## S3 Se1 Zr2 (Pm)
r2SCAN+rVV10 results
calculated band gap: 1.0 eV

## Hg3 Se2 Te2 Zn1 (Cmm2)
vdW-DF3-opt1 results
volume: 30 Å³/atom

## Al3 Fe4 Ga1 Ge4 (I4mm)
HSE06 hybrid DFT results
density of states within about 0.4 eV of the Fermi level: 0.319 states/eV per atom

## CrFeCoGe (F-43m)
PET-OMat-S (machine-learned potential) results
lowest optical phonon at the zone centre (negative if imaginary): 176.8 cm⁻¹

## Co4 P4 S3 Se1 (R3)
DFT-LDA results
remark: doubtful: it includes the strain energy of another functional's geometry
energy of formation: -0.7 eV/atom

## Ga3 Pd2 Sr1 (P6/mmm)
vdW-DF3-opt1 results
energy of formation: -0.6 eV/atom

## Ba2 Ru1 Se6 Sr1 (I4/m)
HSE06 hybrid DFT results
net moment: 0.0 μB/atom

## Mg1 S3 Zn2 (P3m1), biaxially strained by -0.5% in the (0001) plane
HSE06 hybrid DFT results
calculated smallest direct gap: 3.446 eV

## Sc2Te3 (scandium sesquitelluride) (C2/c)
HSE06 hybrid DFT results
calculated smallest direct gap: 0.998 eV

## Kr (krypton) (P63/mmc), under an applied pressure of 2 GPa
PET-OMat-S+D3(BJ) (machine-learned potential) results
lowest optical phonon at the zone centre (negative if imaginary): 36.30 cm⁻¹

## Cd1 Cu1 Se7 Zn5 (R3m)
PET-OMat-S (machine-learned potential) results
remark: without LO-TO splitting
top optical phonon: 229 cm-1

## Ag1 Cd1 Na1 S2 Se2 Si1 (P1)
DFT (PBEsol) results
remark: without LO-TO splitting
top optical phonon: 506 cm-1

## Al1 Ba1 Pd1 Si2 (I4mm)
PET-OMAD-S (machine-learned potential) results
lowest optical phonon at the zone centre (negative if imaginary): 85.77 cm⁻¹

## α-Sr2CrO4 (I4/mmm)
DFT (PBEsol) results
lowest optical phonon at the zone centre (negative if imaginary): 127.4 cm⁻¹

## Mo1 S2 Se6 Ti2 W1 (Pmm2), biaxially strained by -1% in the (010) plane
r2SCAN meta-GGA results
calculated band gap: 0.0 eV

## Fe6Ir2RhAu3 (C2/m)
DFT (PBEsol) results
density of states within about 0.4 eV of the Fermi level: 0.865 states/eV per atom
spin polarisation near the Fermi level: -21.76 %
shear modulus (Hill average): 94.29 GPa
Young's modulus (Hill average): 246.0 GPa
highest zone-centre vibration of the computed cell: 252.5 cm⁻¹
largest spin moment on one atom: 2.870 μB

## Au2 Ba1 Zn2 (I4/mmm)
HSE12s results
calculated band gap: 0.0 eV

## CaLu2Au3 (P4/mmm)
rSCAN results
density of states within about 0.2 eV of the Fermi level: 0.568 states/eV per atom

## Sr3VPO8 (R3m), at 10 GPa
SOGGA results
lowest optical phonon at the zone centre (negative if imaginary): 31.28 cm⁻¹

## BaCuAl6 (P4/mmm)
SOGGA results
density of states within about 0.2 eV of the Fermi level: 0.270 states/eV per atom

## Al2 N4 Sn1 Zn1 (I-4)
PET-OMAD-S+D3(BJ) (machine-learned potential) results
shear modulus (Hill average): 83.93 GPa
Young's modulus (Hill average): 217.2 GPa
elastic constant C11: 241.6 GPa
elastic constant C12: 147.3 GPa
elastic constant C13: 142.3 GPa
elastic constant C33: 235.9 GPa

## AlSb (aluminium antimonide) (P42/mnm)
PET-MAD-S 1.6+D3(BJ) (machine-learned potential) results
mean lattice thermal conductivity at 300 K: 16.54 W/(m K)
lattice thermal conductivity across the c axis at 300 K: 14.29 W/(m K)
lattice thermal conductivity along the c axis at 300 K: 21.05 W/(m K)
mean lattice thermal conductivity at 300 K with a single isotope of each element: 16.82 W/(m K)
experiment: AlSb (F-43m): thermal conductivity = 57 W/(m K) (300 K, handbook value), thermal conductivity = 56 W/(m K) (300 K), thermal conductivity = 0.6 W/(cm K) (298 K, lattice part)

## Pd1 V5 (Cmmm), -2.25% uniaxial strain parallel to [001]
SevenNet-l3i5 (machine-learned potential) results
remark: without LO-TO splitting
top optical phonon: 269 cm-1

## Al3 Au1 La1 (I4mm)
SOGGA results
energy of formation: -0.6 eV/atom

## RuNi7 (Fm-3m)
OFR2 results
net moment: 0.6 μB/atom

## PbSe2 (Pa-3)
r2SCAN meta-GGA results
volume: 31 Å³/atom

## Cu1 In1 Se4 Si1 (I-4)
OFR2 results
volume: 25 Å³/atom

## HgTe (mercuric telluride) (P42/mnm), biaxially strained by +1% in the (001) plane
r2SCAN meta-GGA results
remark: without LO-TO splitting
top optical phonon: 133 cm-1
experiment: HgTe (zinc blende, F-43m): highest zone-centre phonon = 116 cm⁻¹ (film, 1.5 K, resonant Raman scattering)

## Al2 Ba2 Se5 (P-3m1)
SCAN results
remark: doubtful: it includes the strain energy of another functional's geometry
energy of formation: -1.4 eV/atom

## Ga2AlAsS3 (Cm)
HSE06 hybrid DFT results
calculated band gap: 1.8 eV

## BaSnSb2O8 (P-3m1)
HISS+SOC results
calculated band gap: 4.0 eV

## ZrV5 (Cmmm)
HSE06 hybrid DFT results
remark: doubtful: it relaxed to a cell whose proportions differ from the given one's by over 8%
energy of formation: 0.2 eV/atom